Simulation summary

alpha-Sn (Fd-3m), at 1 GPa; LDA; mean atomic volume 33.0 Å³/atom; vs measured: Sn (Fd-3m) at ambient pressure: volume 34.19 Å³/atom (diffraction)